Simulation summary

* Ga4AlSb5 (R3m, No. 160), (11-20)-oriented surface, 4.3 Å thick: PBE0 calculated band gap 2.3 eV; vs measured: Al0.2Ga0.8Sb (alloy, F-43m): band gap = 0.94 eV (300 K, cast ingot, p-type 8.6e17 to 2.8e18 cm-3, optical)
* InGaO3 (R32, No. 155): GW (G₀W₀@PBE) calculated band gap 3.0 eV; vs measured: InGaO3 (β-Ga2O3 type, C2/m): band gap = 3.3 eV (approximate)
* MnBi2Te4 (R-3m, No. 166): LDA calculated band gap 0.3 eV; vs measured: band gap = 0.17 eV (single crystal, 30 K, infrared interband onset)
* Sn3Ge8Si3 (Cm, No. 8): AM05 calculated band gap 0.0 eV
* InGaAlAs3 (Imm2, No. 44): HSE06@PBE calculated band gap 1.2 eV
* ZrO2 (Pca21): PBE calculated band gap 3.9 eV; vs measured: ZrO2 (phase not stated): band gap = 5.7 eV (approximate)
* Y2ScAlO6 (P-6m2, No. 187), (11-20)-oriented surface, 7.0 Å thick: PBEsol calculated band gap 3.2 eV
* cubic BAs (F-43m): WC calculated band gap 1.1 eV; vs measured: band gap = 1.82 eV (cubic (zinc blende), single crystal, 300 K, UV-visible absorption)
* AlCu, film, in (001) orientation,, ≈13-Å-thick layer, indices in the ordered crystal's lattice basis: LDA calculated band gap 0.0 eV
* In2AlAs2Sb (Imm2, No. 44), (010)-oriented surface, 6.5 Å thick: PBE+D3 calculated band gap 0.0 eV
* La2YScO6 (R3, No. 146): PW91 calculated band gap 4.4 eV
* TiSiO4 (Cmmm, No. 65): HSE06 calculated band gap 2.6 eV
* Ca2HgSn (I4/mmm, No. 139): HSE06@PBE calculated band gap 0.3 eV
* MoGeSi (I4mm, No. 107), (100)-oriented surface, 8.1 Å thick: PBEsol calculated band gap 0.0 eV
* MgTe3 (P-42_1m, No. 113), (100)-oriented surface, 15.5 Å thick: PBEsol (remark: doubtful: the gap is so narrow that the bands may be crossed or inverted) calculated band gap 0.1 eV
* Cr (Im-3m, No. 229), (110)-oriented surface, 22.1 Å thick: PBE (remark: doubtful) calculated band gap 0.0 eV; vs measured: bulk Cr (bcc, Im-3m): band gap = 0 eV (a metal, no gap)
* Sc2BiAlO6 (R3, No. 146): optB86b-vdW+U calculated band gap 2.6 eV
* FeNiB2 (Amm2, No. 38), (010)-oriented surface, 4.3 Å thick: RPBE calculated band gap 0.0 eV
* WMoS2Se2 (Cm, No. 8), atomically thin sheet, 2 layers thick: PBE0@PBE calculated band gap 2.3 eV; vs measured: WMoS2Se2 (alloy, P63/mmc): optical gap = 1.74 eV (nanostructure, UV-Vis absorbance)
* Na2H8AsPO10 (Pm, No. 6): HSE06 calculated band gap 6.3 eV
* In4Te2SeS (Cm), sheet, 2 layers: HSE06@PBE calculated band gap 1.3 eV
* Ru2Al3, film, in (001) orientation,, approximately 14 Å thick: revPBE calculated band gap 0.0 eV
* InAlO3 (R3m, No. 160), (11-20)-oriented surface, 6.5 Å thick: HSE06@PBE calculated band gap 3.3 eV
* Pb3Se2Te (Immm, No. 71): HSE03 calculated band gap 0.7 eV